Crystal & Space group & Case & Method & Remark & Result & experiment \\
\hline
ordered Ge$_{0.5}$Sn$_{0.5}$C & R3m & - & PBE & - & crystal density 6.024 g/cm3; average nearest-neighbor distance 1.842 Å; a-axis length 3.424 Å; c lattice constant 17.54 Å; mean Sn-site bond distance (CN = 3) 2.174 Å & - \\
CuAu-ordered In$_{0.5}$Ga$_{0.5}$Sb & - & - & PBEsol & - & crystal density 5.630 g/cm3; average nearest-neighbor distance 2.707 Å; a-axis length 4.468 Å; c lattice constant 6.325 Å; minimum Ga–neighbor distance d$_{min}$ 2.676 Å & - \\
Ge2InGaTe5 & P3m1 & - & rev-vdW-DF2 & - & crystal density 6.311 g/cm3; average nearest-neighbor distance 2.888 Å; a-axis length 4.196 Å; c lattice constant 16.70 Å; mean In-site bond distance (CN = 6) 3.017 Å & - \\
Ba6GeSnO2 & P4/mmm & - & LDA & - & crystal density 5.748 g/cm3; average nearest-neighbor distance 2.879 Å; a-axis length 5.329 Å; c lattice constant 10.65 Å; mean Ge-site bond distance (CN = 12) 3.745 Å & - \\
Na$_{2}$HCl & R-3m & - & PBEsol & - & crystal density 1.870 g/cm3; average nearest-neighbor distance 2.589 Å; a-axis length 3.722 Å; c lattice constant 18.30 Å; mean Na-site bond distance (CN = 6) 2.639 Å & - \\
MnBaSb$_{2}$ & I4/mmm & - & PBEsol & not the ground state & crystal density 6.303 g/cm3; average nearest-neighbor distance 2.987 Å; a-axis length 4.412 Å; c lattice constant 23.60 Å; mean Mn-site bond distance (CN = 8) 2.888 Å & a = 4.53, c = 24.34 Å (diffraction) \\
AuRb & Pm-3m & -1.5% biaxial strain in the (001) plane & PBEsol & - & crystal density 7.295 g/cm3; average nearest-neighbor distance 3.470 Å; minimum first-shell distance around Rb 3.470 Å; first-shell Rb bond distance (max.) 3.470 Å; ε$_{zz}$ (z normal to the (001) plane) 1.591 % & unstrained AuRb (CsCl type, Pm-3m): density 6.78 g/cm³ \\
TlPbI3 & Cmcm & - & r2SCAN & - & crystal density 6.228 g/cm3; average nearest-neighbor distance 3.284 Å; a-axis length 4.661 Å; unit-cell edge length b 15.23 Å; c lattice constant 11.90 Å; mean Pb-site bond distance (CN = 6) 3.240 Å & density 6.39 g/cm³ (single crystal), a = 4.625, b = 14.885, c = 11.857 Å (diffraction, on the paper's own axes) \\
Co$_{3}$Cs$_{2}$N$_{2}$S & P6/mmm & - & LDA & - & crystal density 4.306 g/cm3; average nearest-neighbor distance 2.294 Å; a-axis length 5.895 Å; c lattice constant 6.441 Å; mean Co-site bond distance (CN = 2) 1.702 Å & - \\
FeCl$_{2}$ & C2/m & - & rev-vdW-DF2 & not the ground state & crystal density 3.398 g/cm3; average nearest-neighbor distance 2.450 Å; a-axis length 6.217 Å; unit-cell edge length b 3.448 Å; c lattice constant 6.142 Å; interaxial angle β in the conventional cell 109.8 degrees & FeCl2 (lawrencite, R-3m): density 3.16 g/cm³ (specific gravity) \\
NbHf$_{3}$N$_{4}$ & C2/c & - & PBE & - & crystal density 12.39 g/cm3; average nearest-neighbor distance 2.227 Å; a-axis length 11.03 Å; unit-cell edge length b 6.417 Å; c lattice constant 5.506 Å; interaxial angle β in the conventional cell 109.6 degrees & - \\
MnS & P63/mmc & - & PBEsol & - & crystal density 5.347 g/cm3; average nearest-neighbor distance 2.383 Å; a-axis length 3.310 Å; c lattice constant 5.693 Å; mean S-site bond distance (CN = 6) 2.383 Å & MnS (Fm-3m): density 4 g/cm³ (green form) \\
SrHCl & P4/nmm & - & PBE+D3(BJ) & - & crystal density 3.584 g/cm3; average nearest-neighbor distance 2.667 Å; a-axis length 4.078 Å; c lattice constant 6.912 Å; mean Cl-site bond distance (CN = 8) 3.107 Å & density 3.52 g/cm³ (PbFCl type), a = 4.1, c = 6.961 Å (PbFCl type) \\
Cd2SnO4 & Pbam & - & PBE & - & crystal density 7.357 g/cm3; average nearest-neighbor distance 2.152 Å; a-axis length 5.632 Å; unit-cell edge length b 10.10 Å; c lattice constant 3.233 Å; minimum Sn–neighbor distance d$_{min}$ 2.078 Å & a = 5.546, b = 9.888, c = 3.193 Å (diffraction, on the paper's own axes) \\
NiAs-type MnSb & P6$_{3}$/mmc & spins alternating (10-10) planes & PBE & - & crystal density 7.513 g/cm3; average nearest-neighbor distance 2.705 Å & MnSb (P63/mmc): density 6.9 g/cm³ \\
InSbSe$_{2}$ & P3m1 & - & PBE & - & crystal density 4.012 g/cm3; average nearest-neighbor distance 2.756 Å; a-axis length 4.798 Å; c lattice constant 8.188 Å; mean In-site bond distance (CN = 4) 3.227 Å & - \\
InSc$_{3}$O$_{4}$Se$_{2}$ & Amm2 & - & PBEsol & - & crystal density 5.247 g/cm3; average nearest-neighbor distance 2.262 Å; a-axis length 5.133 Å; unit-cell edge length b 5.129 Å; c lattice constant 11.34 Å; mean Sc-site bond distance (CN = 4) 2.054 Å & - \\
Al2Mo & Fmmm & - & PBEsol & - & crystal density 5.414 g/cm3; average nearest-neighbor distance 2.657 Å; a-axis length 3.361 Å; unit-cell edge length b 4.305 Å; c lattice constant 12.71 Å; mean Al-site bond distance (CN = 8) 2.730 Å & - \\
InF$_{3}$ & Pm-3m & -3.6% biaxial strain in the (001) plane & r2SCAN & - & crystal density 4.278 g/cm3; average nearest-neighbor distance 2.020 Å; minimum first-shell distance around In 1.998 Å; first-shell In bond distance (max.) 2.089 Å; ε$_{zz}$ (z normal to the (001) plane) 0.803 % & unstrained InF3 (hexagonal, R-3c): density 4.39 g/cm³ (298 K) \\
mixed-valence perovskite AuCsCl$_{3}$ & - & - & r2SCAN & - & crystal density 4.739 g/cm3; average nearest-neighbor distance 2.613 Å; a-axis length 7.464 Å; c lattice constant 10.97 Å; mean distance between the Cl site and its first-shell neighbors 2.329 Å & a = 7.49, c = 10.87 Å (tetragonal perovskite superlattice) \\
ScInO$_{3}$ & R3c & - & PBEsol & - & crystal density 5.657 g/cm3; average nearest-neighbor distance 2.074 Å; a-axis length 5.410 Å; c lattice constant 14.44 Å; mean Sc-site bond distance (CN = 6) 2.128 Å & - \\
ordered Sc$_{0.5}$Ga$_{0.5}$N & P2/m & - & PBEsol & - & crystal density 5.693 g/cm3; average nearest-neighbor distance 2.113 Å; a-axis length 5.349 Å; unit-cell edge length b 3.098 Å; c lattice constant 10.19 Å; interaxial angle β in the conventional cell 99.59 degrees & - \\
ZrCu & P-6m2 & - & PBEsol & - & crystal density 7.474 g/cm3; average nearest-neighbor distance 2.798 Å; a-axis length 3.008 Å; c lattice constant 4.388 Å; mean Zr-site bond distance (CN = 12) 2.903 Å & ZrCu (amorphous): density 7.3 g/cm³ (melt-spun metallic glass ribbon) \\
Sn2GeC & Pmm2 & - & PBE & - & crystal density 6.067 g/cm3; average nearest-neighbor distance 2.263 Å; a-axis length 3.328 Å; unit-cell edge length b 4.336 Å; c lattice constant 6.108 Å; mean C-site bond distance (CN = 4) 2.174 Å & - \\
SnHf$_{3}$O$_{8}$ & I2$_{1}$2$_{1}$2$_{1}$ & - & r2SCAN & - & crystal density 7.831 g/cm3; average nearest-neighbor distance 2.045 Å; a-axis length 5.615 Å; unit-cell edge length b 10.52 Å; c lattice constant 11.23 Å & - \\
ZrTaN$_{2}$ & P3m1 & - & PBE & - & crystal density 8.741 g/cm3; average nearest-neighbor distance 2.041 Å; a-axis length 3.322 Å; c lattice constant 5.967 Å; mean Zr-site bond distance (CN = 4) 2.163 Å & - \\
VCrSr$_{2}$O$_{6}$ & P4/mmm & - & PBEsol & not the ground state & crystal density 5.651 g/cm3; average nearest-neighbor distance 2.046 Å; a-axis length 3.808 Å; c lattice constant 7.583 Å; mean Cr-site bond distance (CN = 6) 1.907 Å & - \\
rock-salt SnSe & Fm-3m & -1.5% uniaxial strain along [001] & PBEsol & - & crystal density 6.354 g/cm3; average nearest-neighbor distance 2.924 Å; minimum first-shell distance around Sn 2.924 Å; first-shell Sn bond distance (max.) 2.972 Å; average lateral strain 0.106 % & unstrained SnSe (Pnma): density 6.179 g/cm³ \\
Ti2CdSi & P4/mmm & - & PBEsol & - & crystal density 6.142 g/cm3; average nearest-neighbor distance 2.821 Å & - \\
NiCoMnGe & F-43m & - & PBEsol & - & crystal density 8.791 g/cm3; average nearest-neighbor distance 2.468 Å; a-axis length 5.701 Å; mean Co-site bond distance (CN = 8) 2.468 Å & - \\
HgCaF$_{3}$ & R3c & - & PBEsol & - & crystal density 6.019 g/cm3; average nearest-neighbor distance 2.298 Å; a-axis length 6.098 Å; c lattice constant 15.30 Å; mean distance between the F site and its first-shell neighbors 2.244 Å & - \\
CaH$_{2}$ & Fm-3m & - & PBEsol & - & crystal density 1.813 g/cm3; average nearest-neighbor distance 2.322 Å; a-axis length 5.363 Å; mean H-site bond distance (CN = 4) 2.322 Å & CaH2 (Pnma): density 1.902 g/cm³ (298 K) \\